cubic aluminum arsenide, +4.5% uniaxial strain along [001] by DFT-PBE (remark: without LO-TO splitting) -> highest optical phonon frequency at Γ 341 1/cm; vs observed: unstrained AlAs (zinc blende, F-43m): highest zone-centre phonon 363 cm⁻¹ (Raman)